Calculated properties

tetragonal Ga2AgLiTe4 in #82
functional: PBE+D3
volume: 30 Å³/atom

tetragonal TaZr2C3 in #139
functional: PET-OMat-S (machine-learned potential)
formation energy: -0.8 eV/atom

ZrTa2C3 in Immm, (010) surface, 9.1 Å film
functional: PBE
surface energy: 1.5 J/m2

rock salt LiBr in #225, Cl at the Br position (Cl_Br), 1 of 16 replaced
functional: PBEsol
lattice constant a: 5.392 Å
mean distance from the doped site to its 6 nearest neighbours: 2.617 Å
change in volume per atom: -1.040 %

Fe2MoNi2 in C2/m
functional: PET-OMat-S (machine-learned potential)
transverse speed of sound in a polycrystal: 2.733 km/s
elastic Debye temperature: 398.7 K

monoclinic HfO2 (010) surface in #14, 5.2 Å thin film
functional: RPBE
remark: doubtful: it includes the strain energy of another functional's geometry
surface energy: 2.2 J/m2

trigonal SnTi2Sr2BaO9 in #156
functional: rigid-ion Morse (force field)
volume: 13 Å³/atom

ε-SnAg3 (100) surface, 4.8 Å thin film
functional: PBEsol
density of states within about 0.2 eV of the Fermi level: 0.466 states/eV per atom

rhombohedral MnO in #166, N at the O position (N_O), 1 of 14 replaced
functional: PW91
remark: doubtful
net spin moment of the cell: 0.018 μB
largest spin moment on one atom: 4.253 μB

hexagonal MoO3 in #191
functional: r2SCAN+rVV10
volume: 15 Å³/atom
measured: MoO3 (Pnma): volume 12.68 Å³/atom (293 K, diffraction)

rhombohedral GaP in #160, Sn at the Ga position (Sn_Ga), 1-in-16 doping, with +1.6% equibiaxial strain parallel to (111)
functional: PBE
substitution energy: 1.7 eV

MgGeP2 in I-42d, (110) surface, 6.1 Å film
functional: r2SCAN
mean distance to the nearest neighbour: 2.327 Å
distance between the film's outermost nuclei: 4.734 Å
shortest distance between two atoms: 2.185 Å

cubic CdRbF3 in Pm-3m, K dopant on a Rb site, site fraction 1/8
functional: HSE06
computed widest gap near the Fermi level: 5.207 eV
computed gap between filled and empty levels: 5.207 eV

La2HgPbSi2 in Imm2
functional: PBEsol
density of states within about 0.2 eV of the Fermi level: 0.380 states/eV per atom

tetragonal Ti2SrBaO6 in #99, neutral O vacancy defect (Vac_O) (site 1 of 4), 30-atom cell, chemical potentials of the pure elements
functional: MACE-MPA-0+D3(BJ) (machine-learned potential)
formation energy: 5.2 eV

tetragonal CoFe2Mn (110) surface in #99, 4.0 Å thin film
functional: PBEsol
computed band gap: 0.0 eV

tetragonal SnGeO4 (001) surface in #113, 6.1 Å thin film
functional: PBEsol
mean distance to the nearest neighbour: 1.828 Å
distance between the film's outermost nuclei: 5.060 Å
shortest distance between two atoms: 1.786 Å

akimotoite (MgSiO3) in R-3
functional: HSE06@PBE
computed widest gap near the Fermi level: 8.435 eV
computed gap between filled and empty levels: 8.435 eV
measured: MgSiO3 (enstatite, Pbca): band gap 8.8 eV (300 K, normal-incidence specular reflectance)

tetragonal Cu2ThSi2 (100) surface in #139, 6.1 Å thin film
functional: PBEsol
remark: doubtful
density of states within about 0.2 eV of the Fermi level: 0.669 states/eV per atom

monoclinic Mo3VTe8 in #6, P at the Te position (P_Te) (site 4 of 8), 1 of 16 replaced
functional: r2SCAN+D3(BJ)
lattice constant a: 6.366 Å
lattice constant b: 3.485 Å
lattice constant c: 13.30 Å
mean distance from the doped site to its 3 nearest neighbours: 2.358 Å
change in volume per atom: -1.591 %

monoclinic Zr3HfSn2Ba2O12 in #8
functional: PBEsol
volume: 14 Å³/atom

monoclinic Al4As2PSb in #8
functional: LAK
remark: doubtful: it includes the strain energy of another functional's geometry
formation energy: -0.5 eV/atom

triclinic Hf2SiGeO8 in #2
functional: PBEsol
density: 7.840 g/cm³
mean distance to the nearest neighbour: 1.856 Å
lattice constant a: 4.589 Å
lattice constant b: 5.373 Å
lattice constant c: 5.396 Å
mean distance from Si to its 6 nearest neighbours: 1.821 Å

orthorhombic AlGaMn2 (110) surface in #47, 8.7 Å thin film
functional: r2SCAN
work function: 4.7 eV